First-principles data

r2SCAN+rVV10 run on tantalum manganese sulfide TaMn2S6 (space group C2/m, no. 12) finished: lattice parameter a = 13.04 Å, b = 3.353 Å, c-axis lattice parameter = 8.084 Å
DFT (r2SCAN) run on scandium indium gallium nitride Sc2In3GaN6 (space group C2/m, no. 12) finished: lattice parameter a = 10.11 Å, b = 4.557 Å, c-axis lattice parameter = 6.432 Å
DFT (r2SCAN) run on Co2NiCu3 (space group P3m1), Fe substituting for Cu (site 1 of 6), 5.56% Fe finished: lattice parameter a = 2.484 Å, c-axis lattice parameter = 24.91 Å, mean dopant–neighbour distance over the 12 closest atoms = 2.513 Å, per-atom volume change ΔV/V_0 = -0.021 %
DFT (r2SCAN) run on Y-Co-In compound Y8CoIn3 (space group P6_3mc, no. 186) finished: lattice parameter a = 10.35 Å, c-axis lattice parameter = 7.091 Å; vs experiment: a = 10.368, c = 7.007 Å (X-ray powder diffraction)